First-principles data

crystal  space group  system  functional  remark  result  measured
AgBiP2Se6  No. 148  -  revPBE+D3  -  formation energy -0.16 eV/atom  -
α-BiB3O6  C2  -  MS2  -  formation energy -2.17 eV/atom  -
LiGaSe2  Pna21  on the r2SCAN structure  LC-ωPBE  -  calculated least direct gap 7.83 eV  band gap = 3.66 eV (at 80 K, from the optical absorption edge, on a single crystal)
Na6Si3OS8  P21/c  -  LDA  -  formation energy -1.25 eV/atom  -
LuCoC2  Amm2  -  vdW-DF-cx  -  spin moment of Co 0.00 μB  -
A-La2O3  -  -  r2SCAN  -  isotropic shear modulus 42.5 GPa; isotropic Young's modulus 114 GPa; isotropic Poisson's ratio 0.344; elastic constant C12 126 GPa; elastic constant C44 63.6 GPa; elastic constant C66 42.8 GPa  -
FeGe(OH)6  P1  -  RPBE  -  bulk modulus 57 GPa  FeGe(OH)6 (tetragonal stottite, P42/n): bulk modulus = 78.4 GPa (single crystal, 300 K, high-pressure single-crystal X-ray diffraction)
neighborite (NaMgF3)  -  -  optB88-vdW  -  elastic constant C33 120 GPa; elastic constant C44 39.6 GPa; elastic constant C66 45.3 GPa  -
B1 RbF  -  -  PBE  -  isotropic shear modulus 13.1 GPa; isotropic Young's modulus 33.5 GPa; isotropic Poisson's ratio 0.274; elastic constant C11 48.6 GPa; elastic constant C12 12.6 GPa; elastic constant C13 12.6 GPa  shear modulus = 13 GPa (rocksalt), Young's modulus = 33.35 GPa (NaCl structure, polycrystal, 298 K, Voigt-Reuss-Hill average of single-crystal constants, from single-crystal elastic constants), Poisson's ratio = 0.303 (rock salt, single crystal, 300 K, Hill average from single-crystal constants, ultrasonic pulse), C11 = 55.25 GPa (300 K), C12 = 12.5 GPa (rock salt, single crystal)
hexagonal WC  No. 187  -  LDA  -  lattice constant a 2.884 Å; lattice constant c 2.812 Å  a = 2.916, c = 2.844 Å (hexagonal)
FeSiO3  Pbca  -  r2SCAN+U  -  bulk modulus 93 GPa  bulk modulus = 100 GPa (orthoferrosilite)
CaZn2N2  No. 164  -  AM05  -  formation energy -0.40 eV/atom  -
Heusler Ru2MnSi  -  -  r2SCAN  in its own antiferromagnetic order  magnetic moment 0.00 μB/atom  -
alpha-Mn2SiO4  -  -  r2SCAN  -  elastic constant C33 255 GPa; elastic constant C44 49.8 GPa; elastic constant C66 39.7 GPa  -
ZnSe  -  -  revPBE+D3  -  static dielectric constant 9.8  static permittivity = 9.1 (cubic, 300 K)
rutile CrO2  P42/mnm  -  B3LYP  -  formation energy -2.06 eV/atom  formation enthalpy = -599 kJ/mol (298 K, thermochemical tables)